DFT results

With r²SCAN, we obtain for a (0001)-oriented surface of HfZrN (P3m1) a specific surface energy of 2.12 J m⁻².

With HSE06, we obtain for In8Te12S3 (C2/c) a theoretical direct band gap of 1.64 eV and a theoretical Eg^SOC of 1.55 eV.

As measured, Na2MoO4 (Fd-3m) has a volume of 13.50 Å³/atom (298 K, diffraction). With r²SCAN+rVV10, we obtain for cubic Na2MoO4 a cell volume per atom of 13.1 Å³ per atom.

With r²SCAN, we obtain for WC-type HfS (P-6m2) a theoretical band gap of 0.00 eV.

Calculations on Ti16Sn7O46(CO2) (C2/m) with r²SCANh yield a formation enthalpy of -2.74 eV per atom.

Calculations on U2Ru2Sn (P4/mbm) (no spin) with r²SCAN yield a cell volume per atom of 19.6 Å³ per atom.

With the study of adsorption in HSE06 (starting from r²SCAN+rVV10's structures), we obtain for the (0001) surface of hexagonal GeSb4Te7 (P-3m1) (remark: at this coverage) an E_ads(H) from HSE06 of 0.65 eV.

Calculations on Sr7Cu8PdO16 (C2/m) with r²SCAN+U (remark: the magnetic order is undecided) yield a magnetic moment per atom of 0.06 μ_B/atom.